At the optB86b-vdW level, P₂HI₅O₂ (space group P1, No. 1) shows an atomic volume of 33.3 Å3/atom.
At the GGA-PBEsol level, OsIrO₄ (space group Pmmm, No. 47) shows an atomic volume of 10.5 Å3/atom.
At the r²SCAN level, Li₂K₂GeO₄ (space group P1̄, No. 2) shows an atomic volume of 13.8 Å3/atom.
At the HSE level, TlScS2 (space group P63/mmc) shows an atomic volume of 23.3 Å3/atom.
According to r²SCAN, AlRhSc (space group P6̄2m, No. 189) has an atomic volume of 17.0 Å3/atom.
At the GGA-PBE level, MgMo2O7 (space group P42/m) shows an atomic volume of 36.4 Å3/atom. Experiment gives MgMo2O7 (P21/c) a volume of 15.68 Å³/atom (diffraction).
At the GGA-PBE level, Zr2TiIn (space group P4/mmm) shows an atomic volume of 21.0 Å3/atom.
According to r²SCAN, HfLuN₂ (space group R3̄m, No. 166) has an atomic volume of 12.3 Å3/atom.
According to GGA-PBE, Rh3Te (space group P4/nmm) has an atomic volume of 19.7 Å3/atom.
At the r2SCAN+rVV10 level, ScLiSe₂ (space group Pm, No. 6) shows an atomic volume of 20.5 Å3/atom.
At the r²SCAN level, Sr49Zn26 (space group P2/m) (no spin) shows an atomic volume of 40.8 Å3/atom.
According to HSEsol, SnK₂Te₅ (space group I4/mcm, No. 140) has an atomic volume of 33.9 Å3/atom.
According to r²SCAN, GaZnSc₆ (space group P4/mmm, No. 123) has an atomic volume of 22.0 Å3/atom.
At the r2SCAN+U level, WCu₂O₄ (space group I4₁/a, No. 88) shows an atomic volume of 23.9 Å3/atom. When WCu2O4 (P1) is measured, the volume is 12.58 Å³/atom (diffraction).
At the r2SCAN+U level, CsSrI3 (space group Imma) (no spin) shows an atomic volume of 51.4 Å3/atom.
According to GGA-PBE, MoNbTi₂ (space group Fm3̄m, No. 225) has an atomic volume of 16.6 Å3/atom.
According to r²SCAN, Pt₃SbSe₅ (space group R3, No. 146) has an atomic volume of 21.6 Å3/atom.
At the r2SCAN+rVV10 level, CsOsCl6 (space group R-3) shows an atomic volume of 27.2 Å3/atom.
At the GGA-PBE level, Ru₄LaCa (space group F4̄3m, No. 216) shows an atomic volume of 18.7 Å3/atom.
According to r2SCAN+rVV10, pilsenite (Bi4Te3) (space group R-3m) has an atomic volume of 34.6 Å3/atom. When Bi4Te3 (R-3m) is measured, the volume is 34.22 Å³/atom (diffraction).
At the r²SCAN level, ReMoB (space group Ima2, No. 46) shows an atomic volume of 11.8 Å3/atom.
According to r²SCAN, AgMg₂ (space group I4/mcm, No. 140) has an atomic volume of 20.4 Å3/atom.
At the r2SCAN+rVV10 level, Cu₃AgI₄ (space group P4̄3m, No. 215) shows an atomic volume of 26.6 Å3/atom.
At the HSE level, LuZnBiO (space group P4/nmm) shows an atomic volume of 19.9 Å3/atom.